{"compound": "TmPrFe10", "space_group": "Pmmm", "method": "PBE", "remark": "4f levels left out", "calculated gap between filled and empty bands at the mesh's k-points, which can be wider than the band gap (0 if under 0.1 eV) [eV]": 0.00}
{"compound": "NiMn2Te4", "space_group": "No. 227", "method": "LDA", "net magnetic moment [μB per atom]": 0.80}
{"compound": "SnO2", "space_group": "Fd-3m", "method": "PBE", "volume [Å³ per atom]": 29.5, "observed": "SnO2 (P42/mnm): volume 11.92 Å³/atom (diffraction)"}
{"compound": "PtNi3Ge2Si2", "space_group": "No. 6", "system": "-1.5% uniaxial strain parallel to [001]", "method": "PBE", "volume [Å³ per atom]": 13.7}